Simulation summary

β-tin silicon
functional: PBE
volume: 15.4 Å³/atom
experimental value: Si (Fd-3m): volume 20.02 Å³/atom (diffraction)